formula; space group; case; theory; remark; result; measured
Os2CaO6; P42/mnm, no. 136; -; DFT-r2SCAN; -; net magnetic moment 0.00 μB per atom; -
LiMg4Pd4GeSb3; Pmm2; -; r2SCAN+rVV10; -; "density 6.53 g/cm³; energy above competing phases 83 meV/atom; cohesive energy 3.57 eV/atom; states at Fermi level 0.29 per eV per atom"; -
CrB-type AlHf; -; -; DFT-r2SCAN; -; formation energy -0.45 eV per atom; formation enthalpy -79.79 kJ/mol (direct synthesis calorimetry)
SrIr2P2; P3221; -; DFT-r2SCAN; -; net magnetic moment 0.00 μB per atom; -
KFePt2O6; P-31m; temperature: 300; Boltzmann equation in PET-OMat, on a structure that the potential relaxed and DFT didn't; -; "share of the lattice thermal conductivity that is tunnelling between modes at 300 K by the Boltzmann equation in a learned potential 2.98 %; share of the heat-carrying phonons' scattering that is by four-phonon collisions at 300 K by the Boltzmann equation in a learned potential 6.8 %; free path beyond which half of the heat is carried at 300 K by the Boltzmann equation in a learned potential 21.2 nm; lattice thermal conductivity along a at 300 K by the Boltzmann equation in a learned potential 9.98 W/(m K); lattice thermal conductivity along b at 300 K by the Boltzmann equation in a learned potential 9.98 W/(m K); lattice thermal conductivity along c at 300 K by the Boltzmann equation in a learned potential 1.14 W/(m K)"; -
AlFe2Si; Fm-3m, no. 225; -; DFT-r2SCAN; the magnetic order is undecided; net magnetic moment 0.09 μB per atom; -
Pd3NiO4; Fmmm, no. 69; -; r2SCAN+U; -; volume 12.1 Å³ per atom; -
chalcopyrite CuBS2(102) slab; -; -; DFT-r2SCAN; -; surface energy 0.46 J/m²; -
CoMnB2; Pmc21, no. 26; -; DFT-r2SCAN; -; net magnetic moment 0.58 μB per atom; Co0.5Mn0.5B (alloy, Pnma): saturation moment per atom 0.4245 μB (VSM)
Li3Pd2; R-3m; -; DFT-r2SCAN; -; resistivity at 300 K 9.2 μΩ cm; -
Ti3B4N; R-3m, no. 166; -; r2SCAN, Reuss's bound at 300 K; -; Reuss bulk modulus at 300 K by r2SCAN 253.8 GPa; -
CaF2(111) slab; Fm-3m, no. 225; -; DFT-r2SCAN; -; ionization potential 8.51 eV; CaF2 (Fm-3m): ionisation energy 11.96 eV (printed as work function, counted from valence band top)